Mg3BN3 (space group #194), biaxially strained by -2% in the (0001) plane
functional: hybrid DFT (HSE06)
calculated smallest direct gap: 2.842 eV
energy relative to the unstrained cell: 7.706 meV/atom
mean in-plane stress, positive in tension: -5.077 GPa

Al4P3As (space group #160)
functional: RS-DDH
calculated smallest direct gap: 3.064 eV

Ba2Ta2O7 (space group Imma)
functional: DFT (r2SCAN)
calculated smallest direct gap: 3.693 eV

CsPbIrH6 (space group #156), at the lattice parameters of RbPbIrH6
functional: DD-RSH-CAM
calculated smallest direct gap: 3.966 eV

HgHfI6 (space group #148)
functional: r2SCAN0
calculated smallest direct gap: 2.522 eV

SnCd4Se5 (space group #82)
functional: hybrid DFT (HSE06)
calculated smallest direct gap: 2.095 eV

CsAcSe2 (space group #194)
functional: DD-r2SCANH
calculated smallest direct gap: 4.268 eV

AgRhGeS4 (space group #74), at the lattice parameters of AgRhSnS4
functional: GW (G0W0 from r2SCAN)
calculated smallest direct gap: 1.331 eV

Ga5N2P3 (space group Imm2)
functional: DFT (r2SCAN)
calculated smallest direct gap: 0.478 eV

NaMgTlF4 (space group #107)
functional: B3PW91
calculated smallest direct gap: 5.254 eV

NaBiS2 (space group #166)
functional: DFT (r2SCAN)
calculated smallest direct gap: 2.019 eV
lab value: NaBiS2 (alloy, Fm-3m): band gap 1.4 eV (nanostructure, optical absorption)

SnSe2 (space group #122), at the lattice parameters of GeSe2
functional: SCAN+rVV10
calculated smallest direct gap: 1.245 eV
lab value: unstrained SnSe2 (CdI2 type (C6), P-3m1): smallest direct gap 1.62 eV (direct transition, optical absorption)

ferruccite (NaBF4) (space group Cmcm), at 3 GPa
functional: PBE0
calculated smallest direct gap: 11.81 eV

GeSi7 (space group I-42m), +3% biaxial strain in the (001) plane
functional: hybrid DFT (HSE06)
calculated smallest direct gap: 0.829 eV

ScAl2N3 (space group #187), +1.5% uniaxial deformation along [1-100]
functional: DFT (r2SCAN)
calculated smallest direct gap: 3.019 eV

FrRbK2OBr2 (space group #107)
functional: hybrid DFT (HSE06)
calculated smallest direct gap: 2.157 eV
hole mass (harmonic mean over directions): 1.835 m_e